{"compound": "HgCaC4N4S4", "space_group": "I-4, no. 82", "method": "r2SCAN+SOC", "formation energy [eV atom⁻¹]": -0.18}
{"compound": "zinc blende beryllium sulfide", "system": "(110) in-plane biaxial strain of +2%", "method": "r2SCAN meta-GGA", "elastic strain energy [meV atom⁻¹]": 7.686, "mean in-plane stress σ∥ (positive = tensile) [GPa]": 4.255}
{"compound": "HfW3Se7Te", "space_group": "P3m1, no. 156", "method": "r2SCAN+rVV10", "remark": "doubtful: it includes the strain energy of another functional's geometry", "formation energy [eV atom⁻¹]": -0.67}
{"compound": "TiPdPtIn", "space_group": "F-43m, no. 216", "method": "GGA-PBEsol", "formation energy [eV atom⁻¹]": -0.66}
{"compound": "CsCl-type CoSi", "space_group": "Pm-3m", "system": "+1% uniaxial strain along [001], other dimensions held", "method": "HSE06 hybrid DFT", "net magnetization [μB/atom]": 0.47}
{"compound": "Pb3Ge5", "space_group": "Amm2", "system": "+0.75% biaxial strain in the (010) plane", "method": "SCAN", "density of states within about 0.2 eV of the Fermi energy [states/eV per atom]": 0.192}
{"compound": "Sn2PbSi", "space_group": "R3m, no. 160", "system": "constrained to the Sn2GeSi lattice", "method": "PET-OMAD-S (machine-learned potential)", "lowest Γ-point phonon frequency excluding acoustic modes (imaginary reported as negative) [cm-1]": -26.69}
{"compound": "TaSi", "space_group": "Pnma, no. 62", "system": "under uniaxial strain of +1% in the [001] direction", "method": "LDA (VWN)", "density of states within about 0.2 eV of the Fermi energy [states/eV per atom]": 0.533}
{"compound": "Cd2Sn2PAs3", "space_group": "C2, no. 5", "method": "SOGGA", "cell volume per atom [Å^3/atom]": 26.9}
{"compound": "SnFBr", "space_group": "C2/m, no. 12", "system": "under 8 GPa pressure", "method": "HSE06 hybrid DFT", "calculated minimum direct energy gap [eV]": 2.763}
{"compound": "NiAs-type niobium monosulfide", "space_group": "P63/mmc, no. 194", "method": "r2SCAN+SOC", "cell volume per atom [Å^3/atom]": 15.6, "lab value": "volume 15.42 Å³/atom (diffraction)"}
{"compound": "Y2SSe2", "space_group": "Immm, no. 71", "system": "(100) in-plane biaxial strain of +1.5%", "method": "GGA-PBEsol", "calculated VBM–CBM gap [eV]": 0.90}
{"compound": "CaAgSbO4", "space_group": "I-4, no. 82", "method": "r2SCAN meta-GGA", "lowest Γ-point phonon frequency excluding acoustic modes (imaginary reported as negative) [cm-1]": 43.90, "average high-frequency dielectric constant": 3.104, "zero-frequency electronic refractive index (directional average)": 1.762}
{"compound": "IGZO (InGaZnO4)", "space_group": "R3m, no. 160", "system": "under uniaxial strain of -2% in the [0001] direction", "method": "PET-OMAD-S+D3(BJ) (machine-learned potential)", "elastic strain energy [meV atom⁻¹]": 2.576, "axial stress under uniaxial loading (tensile positive) [GPa]": -3.551}
{"compound": "K3H2F", "space_group": "P-3m1, no. 164", "method": "PBEsol+D3(BJ)-ATM", "static dielectric constant κ": 6.5}
{"compound": "RaPdO3", "space_group": "P63mc, no. 186", "method": "HSE06+BSE", "Eb (lowest direct exciton) [eV]": 1.484}
{"compound": "Y4AsBiSb2", "space_group": "Cmmm, no. 65", "system": "(001) in-plane biaxial strain of -1.2%", "method": "OFR2", "cell volume per atom [Å^3/atom]": 27.6}
{"compound": "Cs2Te5", "space_group": "C2/m, no. 12", "method": "SCAN", "remark": "doubtful: it includes the strain energy of another functional's geometry", "formation energy [eV atom⁻¹]": -0.67}
{"compound": "RhNi", "space_group": "P4/mmm", "method": "PET-OMAD-S (machine-learned potential)", "cell volume per atom [Å^3/atom]": 12.0}
{"compound": "AlB2As3", "space_group": "P3m1, no. 156", "method": "HSE06 hybrid DFT", "remark": "without LO-TO splitting", "highest-frequency Γ mode without LO–TO splitting [cm-1]": 686}
{"compound": "InZrCu4", "space_group": "F-43m, no. 216", "method": "r2SCAN meta-GGA", "ρ_calc [g/cc]": 8.754, "mean NN distance [Å]": 2.628, "lattice constant a [Å]": 7.042, "⟨dNN⟩ (In site, 16-fold coordination) [Å]": 2.952}
{"compound": "InAl4Sb3As2", "space_group": "R3m", "method": "SevenNet-0 (machine-learned potential)", "remark": "without LO-TO splitting", "highest-frequency Γ mode without LO–TO splitting [cm-1]": 304}
{"compound": "MgMn5SSe5", "space_group": "Cm, no. 8", "method": "DFT-LDA", "remark": "not the ground state", "density of states within about 0.4 eV of the Fermi energy [states/eV per atom]": 0.451, "spin polarization around the Fermi energy [%]": -21.79, "highest spin moment of any atom [μ_B]": 4.175}
{"compound": "Cd4ZnS4Se", "space_group": "R3m", "system": "+3.6% biaxial strain in the (0001) plane", "method": "HSE06 hybrid DFT", "calculated minimum direct energy gap [eV]": 1.887}